DFT results

| formula | space group | system | method | remark | result | experiment |
|---|---|---|---|---|---|---|
| orthorhombic BeHg2Te3(100) surface | Cmc21, No. 36 | 6.5 Å thick film | MACE-MPA-0 (machine-learned potential) | - | surface energy 0.11 J/m2 | - |
| AgCu6 | Immm | (100) surface, 5.3 Å film | PBEsol | - | density of states within about 0.2 eV of the Fermi level 0.409 states/eV per atom | - |
| trigonal Cs3Bi2Cl9 | P321, No. 150 | Sb atom occupying a Bi lattice site, sublattice concentration 1/4 | PBEsol | - | calculated widest gap near the Fermi level 2.743 eV; calculated gap between filled and empty levels 2.743 eV | undoped Cs3Bi2Cl9 (Pnma): optical gap 3.02 eV (UV-vis absorption) |
| ZrCrAlC | P-6m2 | (11-20) surface, 4.6 Å film | BLYP | - | calculated band gap 0.00 eV | - |
| Cd2SSe | R3m | neutral Se-on-S antisite (site 1 of 4), 48-atom cell, from the pure elements | TM | doubtful: it includes the strain energy of another functional's geometry | defect formation energy 0.12 eV | - |
| rhombohedral CoRhF6 | R-3, No. 148 | - | PBEsol | - | transverse speed of sound in a polycrystal 2.707 km/s; elastic Debye temperature 388.1 K | - |
| Ba2YB2O6Cl | P21/m | neutral B vacancy (site 1 of 2), 48-atom cell, from the pure elements | r2SCAN | - | defect formation energy 9.74 eV | - |
| tetragonal CoNi2Cu(110) surface | P4/mmm, No. 123 | 5.2 Å thick film | LDA | - | net moment 0.75 μB/atom | - |
| CdHg6SeS6 | Imm2 | - | HSE06 | - | calculated band gap 0.50 eV | - |
| InAl3As3Sb | Cm | (010) surface, 8.3 Å film | HSE06 | - | mean distance to the nearest neighbour 2.489 Å; distance between the film's outermost nuclei 7.095 Å; shortest distance between two atoms 2.424 Å | - |
| chalcopyrite ZnSnSb2 | - | - | Hartree-Fock | - | calculated widest gap near the Fermi level 5.482 eV; calculated gap between filled and empty levels 5.482 eV | band gap 0.4 eV (chalcopyrite, 298 K) |
| Sc3ZrO | Cm | - | HSEsol | - | density of states within about 0.4 eV of the Fermi level 0.775 states/eV per atom | - |
| rhombohedral MnFe2Ni2(0001) surface | R-3m, No. 166 | 4.0 Å thick film | PBEsol+SOC | doubtful: it includes the strain energy of another functional's geometry | surface energy 2.39 J/m2 | - |
| orthorhombic Co2Cu5 | Immm, No. 71 | - | HSE06 | - | calculated band gap 0.00 eV | - |
| Ca2Ta2O7 | Fd-3m | Pt substituting for Ca, 1 in 8 | HSE12s | doubtful | calculated widest gap near the Fermi level 2.304 eV | - |
| Ti4GaAlN2 | P-6m2 | neutral O interstitial, 32-atom cell, from the pure elements | PBEsol | - | defect formation energy -3.21 eV | - |
| tetragonal MgZr4Cu(110) surface | P4/mmm, No. 123 | 8.8 Å thick film | r2SCAN | - | mean distance to the nearest neighbour 2.852 Å; distance between the film's outermost nuclei 6.867 Å; shortest distance between two atoms 2.677 Å | - |
| monoclinic Ca3Cu4Si2(010) surface | C2/m, No. 12 | 4.0 Å thick film | SG4 | - | density of states within about 0.2 eV of the Fermi level 0.565 states/eV per atom | - |
| monoclinic CdAtCl | C2, No. 5 | - | WC | - | calculated band gap 1.90 eV | - |
| cubic Ti4Co7Ge6 | Im-3m, No. 229 | Ta atom occupying a Ti lattice site, sublattice concentration 1/8 | PET-OMat-S (machine-learned potential) | - | substitution energy 0.83 eV | - |
| orthorhombic Zr5FePt2(100) surface | Pbam, No. 55 | 3.6 Å thick film | N12 | - | calculated band gap 0.00 eV | - |
| L12 Au3Cu | - | Cd atom occupying a Cu lattice site, sublattice concentration 1/8 | PET-OMat-S (machine-learned potential) | - | substitution energy -0.37 eV | - |
| Pt3Ga | - | film, in (101) orientation,, around 9 angstroms thick, outermost platinum swapped out for palladium | PBEsol | - | mean distance to the nearest neighbour 2.583 Å; height between the outermost atoms 6.963 Å; distance from a replaced site to the nearest atom of the rest of the film 2.565 Å | - |
| tetragonal Ti2Ag | I4/mmm, No. 139 | Pb atom occupying an Ag lattice site, sublattice concentration 1/9 | rev-vdW-DF2 | - | substitution energy 0.47 eV | - |